DFT results

Compound	Space group	Case	Theory	Remark	V/N [Å^3/atom]	experimental value
HfTiZn2	Fm-3m	-	DFT (LDA)	-	15.6	-
NaLi2YP2	P-3m1	-	PET-OMat-S+D3(BJ) (machine-learned potential)	-	16.6	-
Zn6Ag2B (zinc silver boride)	Fm-3m, cubic	-	BEEF-vdW	-	15.6	-
Cd2Be3STe4	R3m	-	DFT-r2SCAN	-	25.5	-
FeInB2O6	R-3, rhombohedral	uniaxially strained by -1% along [11-20]	DFT-HSE06	not the ground state	9.7	-
Cd3SeTe2	P3m1	-	DFT-PBEsol	-	32.1	-
AlNaAsH	P6_3mc, hexagonal	under 9 GPa	PBEsol+D3(BJ)-ATM	-	14.8	-
ruthenium tetroxide	C2/c, monoclinic	under 1.5 GPa	rVV10	-	13.9	-
SrCaSi (strontium calcium silicide)	F-43m, cubic	-	PET-OMat-S (machine-learned potential)	-	33.9	SrCaSi (Pnma): volume = 30.63 Å³/atom (diffraction)
intermetallic SrYAl4	F-43m, cubic	ε_biax = -0.5% in the (110) plane	DFT-PBEsol	-	21.0	-
intermetallic SrPdAu4	Amm2, orthorhombic	-	PET-OMat-S (machine-learned potential)	-	21.2	-
LuLaCdSiO6	R3, rhombohedral	-	BEEF-vdW	-	12.5	-
TiIrCoGe	I-4m2	+2% uniaxial strain along [001]	DFT (LDA)	-	13.0	-
silica	P2_1, monoclinic	under 4 GPa	SCAN+rVV10	-	12.6	SiO2 (P3121) at ambient pressure: volume = 12.62 Å³/atom (diffraction)
rhombohedral barium bismuthate	-	-	SevenNet-l3i5 (machine-learned potential)	-	17.2	volume = 16.58 Å³/atom (diffraction)
NiSrTeO6	P312, trigonal	ε_biax = +1.2% in the (0001) plane	DFT-PBEsol	-	13.3	-
Zn5MgTeSSe4	Cm, monoclinic	-	DFT (LDA)	-	22.8	-
SrCuH3 (strontium copper hydride)	Cmc2_1, orthorhombic	under 2.5 GPa	PET-OMAD-S (machine-learned potential)	-	11.3	-
Y2C electride	R-3m	-0.8% biaxial strain in the (0001) plane	DFT-r2SCAN	-	22.9	unstrained Y2C (R-3m): volume = 22.71 Å³/atom (diffraction)
intermetallic La2PdIrIn4	Amm2, orthorhombic	-	DFT-r2SCAN	-	23.6	-
intermetallic WIr2Ni	P4/mmm, tetragonal	-	PET-OMat-S (machine-learned potential)	-	14.0	-
Ag2ThBr6 (silver thorium bromide)	P-31m, trigonal	-	HSE06+D3(BJ)	-	29.4	-
Sn2SiGe3	P3m1, trigonal	-	DFT-HSE06	-	26.3	-
TlCaO6I	P312, trigonal	-	DFT-PBEsol	-	14.1	-